Compound & Space group & Case & Functional & Result & experiment \\
\hline
Na$_3$MgNbO$_5$ & C2/m & - & HSE06 & calculated band gap 5.10 eV & - \\
lead aluminate & Amm2 & - & PBE & density 5.53 g/cm³; energy above competing phases 51 meV/atom; cohesive energy 5.60 eV/atom & PbAl2O4 (P21): density = 5640 kg/m³ \\
Fe$_2$VAl & P4/mmm & - & PBEsol & density 7.01 g/cm³; states at Fermi level 0.14 per eV per atom & - \\
ordered NbI$_{2.5}$Cl$_{0.5}$ & P$\bar{1}$ & - & r²SCAN+rVV10 & volume 31.8 Å³ per atom & - \\
Na$_2$Sr$_2$W$_3$O$_{12}$ & R32 & - & HSE06 & calculated least direct gap 6.24 eV; density 3.99 g/cm³; energy above competing phases 92 meV/atom & - \\
magnesium thioaluminate & I$\bar{4}$2m & spin-restricted & r2SCAN & volume 21.9 Å³ per atom & MgAl2S4 (Pnma): volume = 19.10 Å³/atom (diffraction) \\
Fe$_5$Te$_2$O$_{12}$ & P$\bar{1}$ & - & r²SCAN+U & calculated band gap 0.58 eV & - \\
Cr$_2$GeO$_6$ & P2$_1$ & - & r²SCAN+U+rVV10 & calculated band gap 0.00 eV & - \\
Ba2ZnBi2 & Ibam & - & r2SCAN & volume 38.0 Å³ per atom & volume = 36.96 Å³/atom (200 K, diffraction) \\
Ba$_3$Er$_2$O$_6$ & C2/m & - & r2SCAN & density 6.91 g/cm³; energy above competing phases 62 meV/atom & - \\
SrNi(CN)$_2$ & R$\bar{3}$m & - & r2SCAN & volume 19.9 Å³ per atom & - \\
Be2V3F13 & R-3m & - & HSE06, on the structure from r²SCAN+U, of the electrons alone, at long wavelengths & refractive index in HSE06 1.306; birefringence in HSE06 0.069 & - \\
HoRhCuSi$_2$ & I$\bar{4}$m2 & - & r2SCAN & volume 15.8 Å³ per atom & - \\
ordered Hg$_{0.5}$Cd$_{0.5}$Se & P2$_1$2$_1$2$_1$ & - & r²SCAN+rVV10 & calculated band gap 0.66 eV & - \\
Cs$_2$NaAlBr$_6$ & Fm$\bar{3}$m & - & HSE06 & volume 33.2 Å³ per atom & - \\
YTaC$_2$ & R$\bar{3}$m & - & PBE & volume 13.2 Å³ per atom & - \\